| crystal | space group | system | theory | remark | result | experiment |
|---|---|---|---|---|---|---|
| carbon tetrabromide (CBr$_4$) | I-42m, tetragonal | - | HSE06+D3 | - | electron effective mass 1.43 m0 | - |
| MgPbSe$_2$ | I-42d, tetragonal | - | r2SCANh | - | cell volume per atom 32 A^3/atom | - |
| Au$_4$Pb | I4/mmm, tetragonal | - | RPA@r2SCAN | - | formation energy 0.3 eV per atom | - |
| Ti5In4Si | P4/mmm | - | r2SCAN | - | density 6.686 g/cm³; average nearest-neighbour interatomic distance 2.861 angstrom; length of lattice vector a 2.934 angstrom; lattice parameter c 20.96 angstrom; mean distance d$_{avg}$ of the 12 nearest atoms from the Si site 2.772 angstrom | - |
| BaVO$_2$H | P4/mmm, tetragonal | - | HSE06 | - | net spin moment 0.0 μB/atom | - |
| Sn$_3$Sb$_2$Se$_6$ | P-31m, trigonal | - | PBEsol | - | density of electronic states g(E) within roughly 0.4 eV on either side of the Fermi level 0.181 states/eV per atom | - |
| V$_3$PdN | Pm-3m, cubic | - | BEEF-vdW | - | bulk modulus B$_0$ 223 GPa | - |
| MnCoCdSi | P4mm | +3.6% biaxial strain in the (100) plane | revTPSS | - | net spin moment 0.7 μB/atom | - |
| D03 triiron aluminide | - | - | PBEsol | - | cell volume per atom 11 A^3/atom | - |
| CoIn$_4$Cu$_5$ | P3m1, trigonal | - | LDA | - | density of electronic states g(E) within roughly 0.2 eV on either side of the Fermi level 0.766 states/eV per atom; highest spin moment of any atom 0.000 Bohr magnetons | - |
| AlCuS$_2$ | R-3m, rhombohedral | - | revTPSS | - | hole eff. mass (directional harmonic avg.) 0.748 m0 | AlCuS2 (I-42d): hole mass = 1.1 m_e (single crystal, heavy holes, topmost valence band V1, from exciton translation mass 1.0-1.3, exciton reflectivity analysis) |
| ZrTiSi | I4/mmm, tetragonal | - | PBEsol | - | bulk modulus B$_0$ 141 GPa | - |
| La3Pt2AuIn3 | P-62m | - | PBEsol+U | - | cell volume per atom 24 A^3/atom | - |
| HfCo2P2 | I4/mmm | - | PBEsol | - | computed bandgap energy 0.0 eV | - |
| Zr2TaSb | P4/mmm | - | PBEsol | - | density of electronic states g(E) within roughly 0.2 eV on either side of the Fermi level 0.568 states/eV per atom; average electron speed at the Fermi level 4.197 10⁵ m/s | - |
| BiAs$_3$Te$_6$ | P2$_1$/m, monoclinic | - | optPBE-vdW | - | electron effective mass 0.18 m0 | - |
| diiron boride (Fe$_2$B) | I4/mcm, tetragonal | +2.4% biaxial strain in the (001) plane, other dimensions held | PBEsol | - | net spin moment 1.2 μB/atom | Fe2B (I4/mcm): net moment = 1.27 μB/atom (at a low temperature, by magnetometry, on a single crystal) |
| Tl$_2$Cu$_2$ZrSe$_4$ | C2/m, monoclinic | -1% biaxial strain in the (001) plane | HSE06 | - | cell volume per atom 24 A^3/atom | - |
| Hf$_3$PtS$_2$Se$_6$ | P2/m, monoclinic | - | r2SCAN50 | - | computed bandgap energy 3.1 eV | - |
| BaIrGa6 | P4/mmm | - | HSE06 | - | density of electronic states g(E) within roughly 0.2 eV on either side of the Fermi level 0.287 states/eV per atom | - |
| hexagonal triuranium octaoxide | - | started as P-62m | OFR2 | doubtful: it includes the strain energy of another functional's geometry | energy relative to the Cmmm phase -5.10 meV atom⁻¹ | - |
| La$_2$ZnPtO$_6$ | C2/m, monoclinic | - | r2SCAN | - | hole eff. mass (directional harmonic avg.) 1.785 m0; energy relative to the P21/c phase 14.01 meV atom⁻¹ | - |
| Sc$_6$WO$_{12}$ | R-3, rhombohedral | -1% uniaxial strain along [1-100] | r2SCAN | - | cell volume per atom 11 A^3/atom | unstrained Sc6WO12 (R-3): volume = 11.64 Å³/atom (diffraction) |
| C$_8$H$_{18}$N$_2$Te$_4$ | C2/m, monoclinic | - | r2SCAN+D3(BJ)-ATM | - | cell volume per atom 14 A^3/atom | - |